{"formula": "MoPtS₂Te₂", "sg": "No. 187", "xc": "DFT (LDA)", "density of states within about 0.2 eV of the Fermi level [states/eV per atom]": 0.544}
{"formula": "antifluorite Na2Se", "sg": "Fm-3m", "case": "+1% biaxial strain in the (110) plane", "xc": "GLLB-SC", "remark": "doubtful", "hole mass (harmonic mean over directions) [m_e]": 1.287}
{"formula": "Sn₄Cu₄LaGd", "sg": "No. 99", "xc": "PBE+U", "lattice constant a [Å]": 4.466, "lattice constant c [Å]": 10.76}
{"formula": "WMoSi", "sg": "P3m1", "xc": "WC", "density of states within about 0.2 eV of the Fermi level [states/eV per atom]": 0.766, "mean Fermi velocity [10⁵ m/s]": 3.301}
{"formula": "ScAuI₄", "sg": "No. 12", "xc": "PBE+D3(BJ)", "formation energy [eV/atom]": -1.02}
{"formula": "ordered Sn₀.₂₅Ge₀.₇₅", "sg": "No. 187", "case": "(0001) plane strained biaxially by +2%, remaining dimensions unchanged", "xc": "GFN1-xTB (tight binding)", "energy relative to the unstrained cell [meV/atom]": 9.254, "mean in-plane stress, positive in tension [GPa]": 2.619}
{"formula": "tetragonal SiS₂", "xc": "r2SCAN0", "theoretical band gap [eV]": 4.75}
{"formula": "hcp Pd", "case": "sheared by +2.25% between the [1-100] and [0001] axes", "xc": "MEAM (force field)", "energy relative to the unstrained cell [meV/atom]": 0.933, "shear stress [GPa]": 0.901}
{"formula": "RuLaSr₂O₆", "sg": "No. 148", "case": "+1.5% (11-20) biaxial strain", "xc": "PBE0@PBE", "theoretical band gap [eV]": 3.05}
{"formula": "Hf₃Ag₂La₂O₁₀", "sg": "No. 139", "xc": "PBE+U", "remark": "doubtful", "hole mass (harmonic mean over directions) [m_e]": 2.453}
{"formula": "VGaRb₄F₁₂", "sg": "No. 164", "case": "uniaxial strain ∥ [0001]: +1.5%", "xc": "DFT-PBEsol", "remark": "doubtful", "lattice constant c [Å]": 10.34}
{"formula": "Sn₂CsPCl₆", "sg": "No. 123", "xc": "PET-OMAD-S (machine-learned potential)", "elastic constant C44 [GPa]": 4.32}
{"formula": "rock-salt KBr", "sg": "No. 225", "case": "under an applied pressure of 3 GPa", "xc": "DFT-r2SCAN", "mean electron effective mass [m_e]": 0.37, "measured": "KBr (Fm-3m) at ambient pressure: electron mass 0.7 m_e (polaron mass, low temperature, cyclotron resonance)"}
{"formula": "CdCl₂", "sg": "No. 166", "case": "constrained to the CdBr₂ lattice", "xc": "rev-vdW-DF2", "theoretical smallest direct gap [eV]": 3.181, "measured": "unstrained CdCl2 (R-3m): band gap 6.4 eV (single crystal, near-normal-incidence reflectance)"}
{"formula": "ordered Sn₀.₅Ge₀.₅Se₂", "sg": "No. 10", "xc": "LDA (VWN)", "remark": "doubtful", "density of states within about 0.2 eV of the Fermi level [states/eV per atom]": 0.189}
{"formula": "CoMnNa₂As₂", "sg": "No. 115", "case": "-1.6% (110) biaxial strain", "xc": "WC", "remark": "doubtful", "net magnetic moment [μB/atom]": 0.26}
{"formula": "WSSe", "sg": "No. 8", "case": "-1.6% (100) biaxial strain", "xc": "GFN1-xTB (tight binding)", "remark": "doubtful", "mean electron effective mass [m_e]": 0.56}
{"formula": "GaSb", "case": "constrained to the GaBi lattice", "xc": "DFT-PBE", "mean distance to the nearest neighbour [Å]": 2.795, "mean distance from the Sb site to its 4 nearest neighbours [Å]": 2.795}
{"formula": "Ge₃SSe₂", "sg": "No. 164", "xc": "MACE-MPA-0 (machine-learned potential)", "bulk modulus [GPa]": 64}
{"formula": "Zr₂Ta₂C₃Si", "sg": "No. 160", "xc": "DFT (LDA)", "density [g/cm³]": 9.646, "mean distance to the nearest neighbour [Å]": 2.281, "lattice constant a [Å]": 3.209, "lattice constant c [Å]": 35.24, "mean distance from the Zr site to its first shell of neighbours [Å]": 2.287}
{"formula": "Pt3PdGeSi3", "sg": "Pm", "xc": "optB88-vdW", "volume [Å³/atom]": 15.9}
{"formula": "Pd₂LaAs₂", "sg": "No. 123", "xc": "DFT-r2SCAN", "density of states within about 0.2 eV of the Fermi level [states/eV per atom]": 0.336}
{"formula": "Sb4O3S3", "sg": "C2", "xc": "PBE+D3(BJ)", "volume [Å³/atom]": 21.6}
{"formula": "BAlN2", "sg": "P-4m2", "xc": "GW (G0W0 from PBEsol)", "theoretical smallest direct gap [eV]": 4.526}